First-principles data

Compound, Space group, System, Theory, Remark, Result, measured
α-silicon nitride, "P31c, No. 159", "hafnium substitutional on silicon, at the 6c position, 4 × N at ⟨d⟩ = 1.74 Å, under the growth limit most favourable to the dopant (Δμ_Hf = -2.99 eV, Δμ_Si = -1.6 eV, zero = pure element)", r2SCAN with HSE06 band edges, not converged with the cell's size; not checked against measurements, "E_f(q = 0, E_F = E_VBM) 1.64 eV; E_f(q = -1, E_F = E_VBM) 6.95 eV; E_f(q = -2, E_F = E_VBM) 12.60 eV; energy of defect formation with the Fermi level at the gap centre 1.64 eV", -
InP (indium phosphide), -, iodine substitutional on phosphorus, DD-RSH-CAM, -, highest stable defect charge state 2 e; lowest stable defect charge state 0.00 e, -
a free-standing (100) film of 10 cation layers cut from tetragonal (P42/nmc) Hf0.5Zr0.5O2, -, "indexed on a 3.6 × 3.6 × 5.2 Å cell, Hf and Zr in alternate planes, bare", r2SCAN+rVV10, not checked against measurements; it may have no barrier to the lower form; only metastable, average bond length in cation layer 1 from the surface (averaged over both surfaces) 2.117 Å; average bond length in cation layer 2 from the surface (averaged over both surfaces) 2.134 Å; average bond length in cation layer 3 from the surface (averaged over both surfaces) 2.172 Å; average bond length in cation layer 4 from the surface (averaged over both surfaces) 2.156 Å; average bond length in cation layer 5 from the surface (averaged over both surfaces) 2.163 Å, -
low quartz (silica), -, "magnesium substitutional on silicon next to fluorine at an interstitial site, charge -2, spin 1/2, about C1 symmetry, nucleus: O with 2 Si at 1.59 to 1.69 Å, 2.34 Å from the atom with the most spin", r2SCAN on HSE06 geometries, in a test radical the isotropic part was over 25% off the all-electron value, isotropic ¹⁷O hyperfine constant A_iso -14.2 MHz; uniaxial hyperfine constant b of the oxygen-17 nucleus (A∥ = a + 2b) -12.0 MHz, -
baddeleyite (zirconia), -, "tungsten substitutional on zirconium, total spin moment of 0 μB in the +2 charge state and 1 μB in the +1 charge state", DFT (r2SCAN), such values missed their lab check, "E(q = +2, R_eq of q = +1) − E(q = +2, R_eq of q = +2) 0.81 eV; S (q = +2, from the q = +1 geometry) 13; effective mode energy in charge state +2, one-dimensional +2/+1 configuration coordinate 52 meV; E(q = +1, R_eq of q = +2) − E(q = +1, R_eq of q = +1) 0.82 eV; S (q = +1, from the q = +2 geometry) 14; effective mode energy in charge state +1, one-dimensional +2/+1 configuration coordinate 51 meV", -
aqueous Si-C hydrolysis of low-k OSG (cluster model Si(OH)₂F-CH₃), -, "pure water, 3 explicit water molecules added, direct reaction, no adduct formed", ωB97M-V/C-PCM//B3LYP-D4, this method missed its lab check, "Gibbs energy change ΔG for forming the prereaction complex from the separated reactants at 25 °C 6.8 kJ/mol; Gibbs energy of the transition state relative to the separated reactants (Si-O forms, Si-C breaks and 3 H transfers, 25 °C) 190.6 kJ/mol; relative free energy of the product complex (PC) at 25 °C, with the sum of the isolated reactants set to zero -73.6 kJ/mol", -
amorphous MgSiO3, -, "reaction Mg-O + HF → Mg-F + H-O of one molecule with one Mg-O bond, at one 2.02 Å bond picked for a low product, with the attacked Mg bonded to 5 O, and the leaving O to 1 Si and 2 Mg at angles of 91° and 137° to the bond", PBE0-D3(BJ) on r2SCAN+rVV10 geometries, the same calculation in r2SCAN+rVV10 missed its lab check on reaction energies; a learned potential made the glass; other bonds change too; the search is unsure in glasses with a metal; counted from a lower form of the glass, "energy of reaction from the separated gas molecule and glass, negative when energetically favored -1.61 eV", -
"AlCl₃ on mono-F-terminated Si(100)-(2×1), both dimer atoms carrying one F each", -, "coverage 0.85 per nm², reacted: split into AlFCl2 (with F from the surface, on F) and Cl (on Si), 1 Al-Cl bond opened", ωB97M-V//r2SCAN+rVV10, "not checked against measurements; counts from the monomer, though the vapour can be largely dimers; other products may be lower", E_ads for reactive adsorption from the gas phase (negative if exothermic) -1.39 eV, -
amorphous gallium zinc oxide with an atomic Ga:Zn ratio of 2:1, -, "O atom (bonded to 2 Ga and 1 Zn; 2.79 Å from the defect) at an O vacancy holding one H (charge +1; as H on metal; the missing O was bonded to 3 Ga; nearest metals Ga at 1.9 Å, Ga at 2.4 Å, Ga at 2.6 Å, Ga at 3.0 Å and Zn at 3.3 Å)", DFT (r2SCAN), "not checked against measurements; a learned potential made the glass; includes a lasting rearrangement of the glass; without the cell's charged background, about 0.2 eV higher per unit of positive charge; with the core hole its sign may differ", "initial-state O 1s core-level shift (CLS) from the mean O binding energy in the defect-free film -0.69 eV; ΔE_B(O 1s, initial state) with respect to the same site in the defect-free cell -0.21 eV", -
Ru(CH3C(O)CHC(CH2)O)(acac)2 adsorbed on Ru(0001) precovered with 15.7 Si per nm², -, "1.59 nm² cell, acac: acetylacetonate", RPBE//rev-vdW-DF2, the same calculation in rev-vdW-DF2 missed its lab check on clean surfaces; the search may have missed a lower arrangement of the layer, "formation energy relative to Ru(s), CH₄(g), H₂O(g) and H₂(g) 20.57 eV", -
"In-Ga-Zn oxide (amorphous, 3:1:2 metal atomic ratio)", -, "In atom (bonded to 5 O; to 6 O without the defect; 2.60 Å from the defect) at an O vacancy (charge +2; the missing O was bonded to 1 In, 1 Ga and 2 Zn; nearest metals Zn at 2.0 Å, Zn at 2.3 Å, In at 2.6 Å, Ga at 2.6 Å and In at 3.3 Å)", HSE06 on r2SCAN geometries, "such values missed their lab check, which had only other elements; a learned potential made the glass", quadrupole coupling constant C_Q of ¹¹⁵In 353 MHz, -
gas-phase ion-pair formation e⁻ + SiMe2(NMe2) → SiMe2⁺ + NMe2⁻ + e⁻, -, -, CCSD(T)//ωB97X-D3(BJ), not checked against measurements, "E_th (thermochemical, 0 K) 10.25 eV", -
Ge–Si oxidation by HO₂⁻(aq) in SiGe modeled as the GeH(OH)₂-SiH₃ cluster, -, "reactants plus 3 explicit H2O, etchant conc. 1 M, multistep oxidative route", B3LYP-D4/C-PCM, this method missed its lab check; ωB97M-V's barriers for Ge and SiGe are far above those from measured etch rates, ΔG(lower → upper point) at T = 25 °C using the barrier-determining pair from ωB97M-V 18.5 kJ/mol, -
pristine Co(0001), -, "surface Co atom (bonded to H and 9 Co; level with the adsorbate-free surface's top heavy atom; one of 2 alike) beside reacted Si2H6 (split into H4Si2 (on Co) and 2 × H (on Co)), adsorbed at a surface density of 1.19 × 10¹⁴ per cm²", r2SCAN ΔSCF on r2SCAN+rVV10 geometries, "its lab check passed, but had no case like this; other products may be lower; about the mean of a spin-split line", Co 2p3/2 BE shift from the substrate signal -0.03 eV; initial-state component of the Co 2p3/2 binding energy shift with respect to the substrate line -0.04 eV; relaxation contribution to the Co 2p3/2 chemical shift with respect to the substrate peak 0.01 eV, -
hexagonal layered GaN with the atomic layers fixed flat, -, "epitaxial constraint: wurtzite-phase (0001), biaxial strain -2%", HSE06 on r2SCAN+rVV10 geometries, this method missed its lab check, calculated band gap 3.77 eV, -
H at the Σ3 (112)[1-10] symmetric tilt grain boundary in bcc W, -, one solute atom per 0.74 nm², DFT (r2SCAN), this method missed its lab check, "ΔE_seg for the lowest-energy segregation site, bulk W interstitial reference (negative = attractive) -0.65 eV", -
Ni₅Al₃, "Cmmm, No. 65", "aluminum vacancy, with lattice parameters ordered a < b", DFT (PBEsol), the same calculation in r2SCAN missed its lab check on diffusion in compounds, "E_m along b 2.14 eV; activation energy for diffusion along b (formation + migration), stoichiometric crystal at 300 °C 3.66 eV; migration barrier along c 1.36 eV; activation energy for diffusion along c (formation + migration), stoichiometric crystal at 300 °C 2.88 eV", -
HfCp2Me2 adsorbed on bare Cu2O(111), -, "intact molecule, surface coverage 0.81 nm^-2", r2SCAN+rVV10, "the surface is metastable, as it has a lower form; at best metastable, as a reacted form is lower in r2SCAN+rVV10", "surface distortion energy 0.89 eV; adsorbate strain energy (distortion/interaction analysis) 0.44 eV; interaction term of the adsorption energy, with adsorbate and surface in their deformed geometries -3.07 eV; non-local dispersion part of the adsorption energy -0.70 eV", -
gaseous HfF4(OH2), -, name: aquatetrafluorohafnium, ωB97M-V without VV10//ωB97X-D3(BJ), not checked against measurements, mean static electronic polarizability volume α′ 6.40 Å³, -
parallel bilayer of GaSe-type AlS on H-MoTe2 in AbA CaaC stacking, -, "stacking written from the bottom layer up, anion sites capitalized, lattice mismatch fully accommodated by strain", HSE06 on r2SCAN+rVV10 geometries, not checked against measurements, valence-band maximum (VBM) at K vs. vacuum above the slab -5.157 eV; wavefunction weight on layer 1 from the bottom at the valence band edge E_v 100 %; wavefunction weight on layer 2 from the bottom at the valence band edge E_v 0.00 %; vacuum-aligned CBM at M (top-side vacuum reference) -3.930 eV; wavefunction weight on layer 1 from the bottom at the conduction band edge E_c 4 %; wavefunction weight on layer 2 from the bottom at the conduction band edge E_c 96 %, -
Ni(EtCp) adsorbed on Ni-terminated δ-Ni2Si(100) (axes b < a < c), -, -, rev-vdW-DF2, this method missed its lab check, formation energy w.r.t. Ni(s) + CH₄(g) + H₂(g) 5.09 eV, -
amorphous InGaZnO₄ containing an F_i defect, -, "site occupied as fluoride at defect charge -1, F bound 1.90 Å from Ga and 2.07 Å from Zn, electron chemical potential at the CBM, ½F₂ reference state", HSE06 (relaxed in HSE06), a learned potential made the glass; not checked against measurements; one site in one model, charged-state formation energy (q = -1) -3.02 eV, -
monoclinic hafnium oxide, -, "tin substitutional on hafnium, charge +1, spin 1/2, about C1 symmetry, nucleus: O with 3 Hf at 2.04 to 2.20 Å, 2.65 Å from the atom with the most spin", r2SCAN on HSE06 geometries, in a test radical the isotropic part was over 25% off the all-electron value, isotropic ¹⁷O hyperfine constant A_iso -17.8 MHz; uniaxial hyperfine constant b of the oxygen-17 nucleus (A∥ = a + 2b) -17.3 MHz, -
neutral Se atom interacting with a neutral Ag atom in vacuum, -, "Se → Ag (at rest), vs. E_lab, classical scattering on the repulsive part of V(r), lowest state found", scalar-relativistic r2SCAN, not checked against measurements, nuclear stopping cross section per target atom at a projectile energy of 173 eV 380 eV Å²; nuclear stopping cross section per target atom at a projectile energy of 520 eV 745 eV Å²; nuclear stopping cross section per target atom at a projectile energy of 1732 eV 1390 eV Å²; nuclear stopping cross section per target atom at a projectile energy of 5196 eV 2170 eV Å², -
D019 WIr₃, "P6₃/mmc, No. 194", -, DFT (r2SCAN), -, a-axis length 5.509 Å; c 4.398 Å, "a = 5.499, c = 4.394 Å (powder, time-of-flight neutron diffraction)"
HI adsorbed on the Si-terminated (101̄1) surface of hexagonal MoSi₂, -, -, RPBE//rev-vdW-DF2, "the same calculation in rev-vdW-DF2 missed its lab check; some starts fell apart, so it may be short-lived", adsorption energy E_ads (negative = bound) 0.08 eV, -
the gas-phase ligand exchange TiF4 + AlH(CH3)2 → TiHF3 + Al(CH3)2F, -, -, CCSD(T)//ωB97X-D3(BJ), not checked against measurements, molar reaction enthalpy Δ_rH at T = 298 K -4.2 kJ/mol, -
oxygen vacancy in 1:3:6 amorphous In-Ga-Zn oxide (In:Ga:Zn cation ratio), -, "N = 154 atoms, sample 2, E_F − E_CBM = 0, with respect to ½O₂", HSE06 (relaxed in HSE06), a learned potential made the glass; not checked against measurements, formation energy at the most stable site in charge state 0 2.63 eV, -
LaGeI, "P3̄m1, No. 164", crystal structure from r2SCAN, r2SCAN + Boltzmann transport with a constant mean free path, "not checked against measurements; without dispersion, so weakly bound layers or chains may lie too far apart", "orbital MR (B ⊥ I, Bλ = 100 T nm, three-axis average) 1.9 %; orbital MR (B ⊥ I, Bλ = 1000 T nm, three-axis average) 81 %; longitudinal orbital magnetoresistance Δρ/ρ at Bℓ = 100 T nm, averaged over three axes 1.1 %; longitudinal orbital magnetoresistance Δρ/ρ at Bℓ = 1000 T nm, averaged over three axes 7.6 %", -
neutral Co atom interacting with a neutral Cu atom in vacuum, -, "head-on impact, CM-frame energies, lowest electronic state obtained", scalar-relativistic ωB97M-V, not checked against measurements, classical turning point at 1 eV 1.746 Å; classical turning point at 3 eV 1.631 Å; classical turning point at 10 eV 1.431 Å; classical turning point at 30 eV 1.202 Å; classical turning point at 100 eV 0.956 Å; classical turning point at 300 eV 0.736 Å, -
surface reaction Rh(CH₃NC(CH₃)NCH₂)_ads → Rh_ads + CH₃NC(CH₃)NCH₂_ads on Rh(111), -, -, r2SCAN+rVV10//rev-vdW-DF2, this method puts whole depositions too far uphill; the slab's lower magnetic state isn't used, reaction energy with each species adsorbed separately 0.07 eV, -
pristine Mo(110), -, "ordered monolayer of the phosphonic acid C10H6F17O3P (R-PO(OH)2 → RPO3H* + ½ H2, R = 1H,1H,2H,2H-perfluorodecyl), molecules packed at 2.86 per nm², 1 to a cell", optB88-vdW on rev-vdW-DF2 geometries, this kind of calculation missed its lab check; such changes were mostly too negative; noisy by about 0.05 eV, WF shift vs. uncoated substrate -0.82 eV, -